Q: What does r²SCAN give for GeSe₂ (space group P3̄m1) (remark: doubtful: it includes the strain energy of another functional's geometry)?
A: The E_form is -0.15 eV/atom.
Measurements on GeSe2 (P21/c) find a formation enthalpy of -102 kJ/mol, or -0.353 eV per atom (by combustion calorimetry in fluorine).

Task: estimate the GGA-PBEsol result for AlGaO₃ (space group R3c).
Answer: E_form -2.55 eV/atom

Task: estimate the r2SCAN+D3(BJ) result for SnGeBi4Te8 (space group Cm).
Answer: E_form -0.22 eV/atom

Task: estimate the PBE+D3(BJ) result for a two-dimensional crystal of MgSn₅O₆ (space group Pmm2) (1L).
Answer: E_form -1.41 eV/atom

Task: estimate the GGA-PBEsol result for LaIr₂Si₂ (space group P4/nmm).
Answer: E_form -1.05 eV/atom

Q: What does GGA-PBEsol give for low cristobalite (SiO₂)?
A: The E_form is -2.88 eV/atom.
In the lab, it shows a formation enthalpy of -907.8 kJ/mol (alpha cristobalite, 298 K).

Q: What does vdW-DF-C09 give for MgSn3O4 (space group I4mm)?
A: The E_form is -1.67 eV/atom.

Q: What does GGA-PBEsol give for Zn₄SO₃ (space group P3m1)?
A: The E_form is -1.21 eV/atom.

Q: What does optB88-vdW give for a two-dimensional crystal of InGa₅Te₆ (space group Cm) (1L) (remark: doubtful: it includes the strain energy of another functional's geometry)?
A: The E_form is -0.25 eV/atom.

Q: What does GGA-PBE give for GeSc₂TeS₃ (space group Imm2) (remark: doubtful: it includes the strain energy of another functional's geometry)?
A: The E_form is -1.10 eV/atom.

Q: What does GGA-PBEsol give for GeS₂ (space group Fdd2)?
A: The E_form is -0.35 eV/atom.
In the lab, GeS2 (phase not stated) shows a formation enthalpy of -0.4332 eV/atom (298 K).

Q: What does MACE-MPA-0 (machine-learned potential) give for TiBiAlRuO₆ (space group R3)?
A: The E_form is -2.05 eV/atom.

Task: estimate the LAK result for NbTa3O8 (space group C2/m) (remark: doubtful: it includes the strain energy of another functional's geometry).
Answer: E_form -2.88 eV/atom

Q: What does PET-OMAD-S (machine-learned potential) give for NaY₂CuS₄ (space group Cmcm)?
A: The E_form is -1.68 eV/atom.

Q: What does MACE-MPA-0 (machine-learned potential) give for Sc5N4P (space group I4/m)?
A: The E_form is -1.69 eV/atom.

Q: What does PET-OMAD-S (machine-learned potential) give for Be₉MgGa₂ (space group P6̄2m)?
A: The E_form is 0.32 eV/atom.

Q: What does SevenNet-l3i5+D3(BJ) (machine-learned potential) give for Ba₂PCl (space group R3̄m)?
A: The E_form is -1.77 eV/atom.

Q: What does DFT-LDA give for YScInN₃ (space group Imm2) (remark: doubtful: it includes the strain energy of another functional's geometry)?
A: The E_form is -1.66 eV/atom.

Q: What does GGA-PBE give for Ga2AlAsSb2 (space group P3m1)?
A: The E_form is -0.21 eV/atom.

Task: estimate the PBE+D3(BJ) result for CaHBr (space group P4/nmm).
Answer: E_form -1.52 eV/atom

Q: What does PET-MAD-S 1.6 (machine-learned potential) give for ZrSnSe₄ (space group Imma)?
A: The E_form is -0.96 eV/atom.

Q: What does MACE-MPA-0 (machine-learned potential) give for FeCoNi (space group C2/m)?
A: The E_form is 0.02 eV/atom.

Task: estimate the GGA-PBE result for Hf2Nb2Mo2C5 (space group Cm) (remark: doubtful: it includes the strain energy of another functional's geometry).
Answer: E_form -0.58 eV/atom

Q: What does r²SCAN give for C16 Zr₂Fe (remark: doubtful: it includes the strain energy of another functional's geometry)?
A: The E_form is 0.04 eV/atom.